DFT results

| crystal | space group | system | expt. | theory | remark | net magnetization [μB per atom] |
|---|---|---|---|---|---|---|
| Fe5Ni | P2/m, #10 | - | - | PBEsol+SOC | - | 2.2 |
| AuFe2C | C2/m, #12 | - | - | DFT-LDA | - | 0.8 |
| Fe2Na2OS2 | I4/mmm, #139 | - | - | DFT-LDA | - | 1.0 |
| Mn2CoZn | P4mm | at 2.5 GPa | - | r²SCAN | - | 2.2 |
| NiCo3Rh2 | C2/m, #12 | uniaxial strain ε = +1% along [001] | - | DFT-LDA | - | 1.0 |
| Sr2FeO2F2 | I4/mmm | -3.6% uniaxial strain along [110] | - | HSE | - | 0.6 |
| L12 Pd3V | - | (111) plane strained biaxially by +0.8% | - | r²SCAN | not the ground state; doubtful | 0.4 |
| alpha-AuO2F6 | - | under 4 GPa pressure | - | vdW-DF-C09 | - | 0.1 |
| RuVHf2 | P4/mmm, #123 | - | - | WC | not the ground state | 0.3 |
| GaCo4Fe3 | P4/mmm, #123 | - | - | GGA-PBEsol | - | 1.8 |
| AuNi4 | R-3m, #166 | - | - | r²SCAN | - | 0.6 |
| AlCrF6 | R-3, #148 | - | - | HSE | - | 0.4 |
| Sc4TiVPt6 | C2/m | - | - | r2SCAN+rVV10 | - | 0.3 |
| Ni2MoVZr2Hf2 | I4mm, #107 | - | - | GGA-PBEsol | - | 0.1 |
| Co2LaSb2 | Fmmm, #69 | - | - | PBEsol+SOC | - | 0.3 |
| Pt8Ru3Fe | C2/m, #12 | - | - | r²SCAN | not the ground state; doubtful | 0.5 |
| ordered CrTe1.25Se0.75 | R3, #146 | - | - | DFT-LDA | - | 0.9 |
| InFeF6 | P-1 | - | - | PBEsol+SOC | - | 0.0 |
| TiNbCoSi2 | I-4m2 | at 5 GPa | - | TM | - | 0.4 |
| Co4AgNb | F-43m, #216 | - | - | DFT-LDA | doubtful | 0.2 |
| Al4CuIr2Mo | P4mm, #99 | - | - | LDA (VWN) | - | 0.0 |
| CoPt3 | R-3m | - | Co0.25Pt0.75 (Pm-3m): saturation moment per atom 0.61 μB | DFT-LDA | - | 0.7 |
| PdFe5Pt2 | I4/mmm, #139 | - | - | vdW-DF-cx | - | 1.9 |
| Mn3LiS4F2 | P-3m1, #164 | uniaxial strain ε = +1% along [11-20] | - | HSE | - | 1.2 |